Calculated properties

ZrFe6Ge4 (space group R-3m) by DFT (r2SCAN) → maximum zone-center phonon frequency without the nonanalytic correction 312 1/cm
palladinite (PdO) by DFT (r2SCAN) → maximum zone-center phonon frequency without the nonanalytic correction 606 1/cm; vs lab value: highest zone-centre phonon = 651 cm⁻¹ (single crystal, polarized Raman scattering)
HfTaB2 (space group #38) by DFT (r2SCAN) → maximum zone-center phonon frequency without the nonanalytic correction 656 1/cm